DFT results

* Mg3Ni7As4 (C2/m): DFT-r2SCAN atomic volume 13.7 Å³ per atom
* Au6CaIn5 (C2/m): DFT-r2SCAN atomic volume 22.4 Å³ per atom
* CsCeO(AsO4) (C2/c): DFT-r2SCAN atomic volume 18.0 Å³ per atom
* AuNi4Pd15 (P4/mmm): DFT-r2SCAN atomic volume 14.4 Å³ per atom
* Br4CaYb (Cmmm): r²SCAN+rVV10 atomic volume 32.9 Å³ per atom
* InN2SnY4 (P-6m2): DFT-r2SCAN atomic volume 21.0 Å³ per atom
* Ag2Ca2Ge2La (R-3m): DFT-r2SCAN atomic volume 24.4 Å³ per atom
* Au2YZn3 (P6/mmm): DFT-r2SCAN atomic volume 17.9 Å³ per atom
* TlZnBe3F9 (P-6c2): DFT-r2SCAN atomic volume 13.3 Å³ per atom
* GaO4P (Cc): DFT-r2SCAN atomic volume 13.4 Å³ per atom [experiment: GaO4P (P3121): volume 12.60 Å³/atom (173 K, diffraction)]
* As2Mn2Na2O (I4/mmm): DFT-r2SCAN atomic volume 17.6 Å³ per atom
* O7P2Sc (P2_1): DFT-r2SCAN atomic volume 14.9 Å³ per atom
* Ag2La7Ru2 (Cmmm): DFT-r2SCAN atomic volume 30.9 Å³ per atom
* BaRhPd2Ga4 (R-3m): DFT-r2SCAN atomic volume 19.3 Å³ per atom
* AgIrBr6 (C2/m): r²SCAN+rVV10 atomic volume 29.6 Å³ per atom
* Bi2CrHf3Zr3 (P-62m): DFT-r2SCAN atomic volume 22.4 Å³ per atom